| crystal | symmetry | case | expt. | functional | remark | result |
|---|---|---|---|---|---|---|
| (100) RbLi2F3 surface | I4/mmm | 5.8 Å thick film | - | PBEsol | - | calculated direct gap Eg,dir 5.785 eV |
| TiRuIrAl | F-43m | - | - | HSE06 | - | calculated direct gap Eg,dir 1.031 eV; hole conductivity effective mass (directional harmonic mean) 0.225 m0 |
| monoclinic zirconium(IV) oxide | P2_1/c | - | smallest direct gap 5.3 eV (monoclinic, electron energy loss spectroscopy) | HISS | - | calculated direct gap Eg,dir 6.167 eV |
| (101) Zn2GeTe4 surface | I-42m | 10.6 Å thick film | - | HSEsol | - | calculated direct gap Eg,dir 1.808 eV |
| Al2GeSe | I-42d | - | - | PBEsol | - | calculated direct gap Eg,dir 1.295 eV |
| (100) Rb2PdH4 surface | I4/mmm | 6.0 Å thick film | - | SOGGA | - | calculated direct gap Eg,dir 2.953 eV |
| ytterbium(III) fluoride (YbF3) | - | (010)-oriented slab, around 10 angstroms thick, outermost fluorine swapped out for bromine | - | HSE06 | doubtful: the result may owe much to the strain of another method's geometry; 4f levels left out | calculated direct gap Eg,dir 0.496 eV |
| LaLuO3 | P3m1 | (11-20) surface, 3.7 Å film | bulk LaLuO3 (perovskite, Pnma): optical gap 5.6 eV | HSE06@PBE | - | calculated direct gap Eg,dir 4.573 eV |
| (11-20) LaTlSeTe surface | R3m | 11.2 Å thick film | - | r2SCAN | - | calculated direct gap Eg,dir 1.754 eV |
| CsNa2H2F | Immm | (010) surface, 4.6 Å film | - | PBEsol | - | calculated direct gap Eg,dir 3.464 eV |
| (110) ordered Mg0.5Cd0.5Te surface | Pmn2_1 | 11.9 Å thick film | - | HSE06 | - | calculated direct gap Eg,dir 2.603 eV |
| half-Heusler HfPtPb | F-43m | (110) surface, 4.5 Å film | - | HSE06 | - | calculated direct gap Eg,dir 0.477 eV |
| Bi2S2Te | R3m | two-dimensional (2D) nanosheet, 2-layer-thick film | - | r2SCAN+D3(BJ) | - | calculated direct gap Eg,dir 0.663 eV |
| Pt2SSe2Te | P21 | sheet, 2 layers | - | HSE06 | - | calculated direct gap Eg,dir 2.010 eV; hole conductivity effective mass (directional harmonic mean) 0.856 m0 |
| (100) ordered ZnS0.6Se0.4 surface | Imm2 | 3.9 Å thick film | - | r2SCAN | - | calculated direct gap Eg,dir 3.178 eV |
| (110) RbAgC2 surface | P4/mmm | 12.6 Å thick film | - | HISS | - | calculated direct gap Eg,dir 3.983 eV |
| (101) NaTlO2 surface | I4_1/amd | 12.8 Å thick film | - | HSE06 | - | calculated direct gap Eg,dir 2.330 eV |
| 16H polytype of CdI2 | P63mc | sheet, 1 layer | CdI2 (4-layer polytype, P-3m1): smallest direct gap 3.6 eV (film, 150 nm, 295 K, optical absorption) | HSE12s | - | calculated direct gap Eg,dir 3.711 eV |
| (11-20) CsScCdBr6 surface | P312 | 14.0 Å thick film | - | HISS | - | calculated direct gap Eg,dir 4.743 eV |
| Ba2CdB2O6 | C2/m | (100) surface, 12.7 Å film | - | HSE06 | - | calculated direct gap Eg,dir 4.089 eV |
| Pb2SnS3 | - | (100) film, about 8 Å thick ({110} on the underlying cubic axes), with Cd for the outermost Pb | - | HISS+SOC | - | calculated direct gap Eg,dir 1.656 eV |
| (11-20) MgCdZnSe3 surface | P3m1 | 6.2 Å thick film | - | TASK | - | calculated direct gap Eg,dir 3.386 eV |
| strontium zincate (SrZnO2) | P3_121 | (10-10) surface plane, 6.5 Å thick film | SrZnO2 (Pnma): band gap 3.95 eV (nanostructure, optical absorption edge) | HISS | - | calculated direct gap Eg,dir 4.093 eV |
| CdClI | P2_1/m | two-dimensional (2D) nanosheet, 2-layer-thick film | - | HISS | - | calculated direct gap Eg,dir 4.203 eV |
| Ge5Si | P21/m | (001) surface, 9.7 Å film, hydrogen-capped | - | HSE06 | - | calculated direct gap Eg,dir 1.295 eV; surface formation energy with respect to the bulk and H2 molecules 0.166 J m⁻² |
| TiPtSe4 | C2/m | - | - | optB86b-vdW | - | calculated direct gap Eg,dir 0.425 eV |
| (010) InGaNAs surface | Cm | 7.4 Å thick film | - | HSE12s | - | calculated direct gap Eg,dir 0.558 eV |
| rubidium hexachlorohafnate (Rb2HfCl6) | R-3 | (0001) surface plane, 11.6 Å thick film | - | N12-SX | - | calculated direct gap Eg,dir 5.687 eV |
| (11-20) Zn3S2Se surface | P3m1 | 7.7 Å thick film | - | HSE06@PBE | - | calculated direct gap Eg,dir 3.353 eV |
| thallium monobromide (TlBr) | P6_3/mmc | - | TlBr (Pm-3m): smallest direct gap 3.02 eV | HSE06 | - | calculated direct gap Eg,dir 2.956 eV |
| ScClI2 | C2/m | two-dimensional (2D) nanosheet, 2-layer-thick film | - | HISS | - | calculated direct gap Eg,dir 3.784 eV |
| Y2CF2 | - | (11-20)-oriented slab, ~7 Å thick, indexed on the ordered crystal's axes | - | HSEsol | - | calculated direct gap Eg,dir 1.925 eV |